Computed values

SnSSe (space group #12) by PBE+D3(BJ) → atomic volume 24.0 A^3/atom
Hg2Cd2S3Se (space group P3m1) by AM05 → formation energy from the elements -0.35 eV/atom
Hf3S2Se3Te (space group #156), +2.4% biaxial strain in the (0001) plane by PBE+SOC → DOS near E_F (about ±0.2 eV) 0.114 states/eV per atom
rutile zinc fluoride, +1.6% uniaxial strain along [100], other dimensions held by optB88-vdW → electron effective mass 0.44 m0
RuIr3Si8 (space group #65) by PBE+rVV10L (remark: doubtful: it includes the strain energy of another functional's geometry) → formation energy from the elements -0.43 eV/atom
HfZrNb2O8 (space group #82) by SevenNet-0 (machine-learned potential) → atomic volume 11.4 A^3/atom
manganese aluminum boride MAB phase, +0.5% uniaxial strain along [100] by DFT (PBE) → longest Al–neighbour distance in the first coordination sphere 2.277 Å, mean transverse normal strain -0.149 %
corundum-type In2O3 (space group R-3c), +2% biaxial strain in the (0001) plane by HSE06@PBE → computed direct band gap 2.548 eV; vs measured: unstrained In2O3 (Ia-3): optical gap 3.7 eV (roughly, the onset of strong absorption, above a weak onset, at an unstated temperature)
LiNO3 (space group R-3c) by MACE-MPA-0 (machine-learned potential) → stiffness matrix element C44 19.96 GPa
TaWTe4, sheet by DFT (PBEsol) → electron work function 4.95 eV
Fe2GaN3 (space group #44), +1.2% biaxial strain in the (100) plane by DFT (PBE) → DOS near E_F (about ±0.2 eV) 0.612 states/eV per atom, strain energy E_s 3.138 meV atom⁻¹, mean in-plane normal stress in the tension-positive convention 4.021 GPa
4H-silicon carbide (space group #186), +1.6% biaxial strain in the (11-20) plane by PBE+rVV10L → electron effective mass 0.35 m0; vs measured: unstrained SiC (4H, P63mc): electron mass 0.36 m_e (conductivity)
Sb2S3, sheet, +1% biaxial strain in its plane by PBEsol+D3 (remark: without LO-TO splitting) → highest phonon wavenumber at q = 0 (without LO–TO splitting) 289 cm⁻¹
ScBP2 (space group #164), +1.5% uniaxial strain along [0001], other dimensions held by DFT-LDA → DOS near E_F (about ±0.2 eV) 0.485 states/eV per atom
ordered Zr0.5Ti0.5O2 (space group #59) by DFT (PBE) → atomic volume 10.9 A^3/atom
ordered Hf0.5Zr0.5S2, 2D slab by r2SCAN+rVV10 → electron affinity 5.24 eV
ordered SrBr1.5I0.5 (space group #187), +2.25% biaxial strain in the (10-10) plane, other dimensions held by PET-OMAD-S+D3(BJ) (machine-learned potential) → strain energy E_s 7.224 meV atom⁻¹, mean in-plane normal stress in the tension-positive convention 1.114 GPa
kappa-Fe3AlC (space group #221), -2.25% biaxial strain in the (110) plane, other dimensions held by DFT (PBEsol) → magnetization M 0.27 μB/atom
TaWS4, 2D slab, +1.5% uniaxial strain in its plane, at right angles to a shortest lattice vector, other dimensions held by DFT (PBEsol) → computed E_g 0.00 eV
MgCuZn4O6 (space group #156) by DFT (PBE) → volumetric mass density 5.024 g cm⁻³, mean nearest-neighbor separation 1.990 Å, lattice constant a 3.279 Å, length of lattice vector c 15.81 Å, avg. NN distance at the Cu site (4 neighbors) 1.995 Å
wurtzite zinc oxide by GW (G₀W₀@LDA) → computed direct band gap 2.375 eV; vs measured: band gap 3.35 eV (300 K)
ordered PtS0.5Se1.5 (space group #12) by PBE+D3(BJ) → volumetric mass density 9.478 g cm⁻³, mean nearest-neighbor separation 2.470 Å, lattice constant a 9.646 Å, cell length b 7.434 Å, length of lattice vector c 8.026 Å, conventional-cell β 126.6 deg
t-hafnia by revPBE → formation energy from the elements -3.33 eV/atom; vs measured: HfO2 (phase not stated): formation enthalpy -1113 kJ/mol (298 K)
Ag8Cu3Cr2O10 (space group #8) by r2SCAN meta-GGA → magnetization M 0.39 μB/atom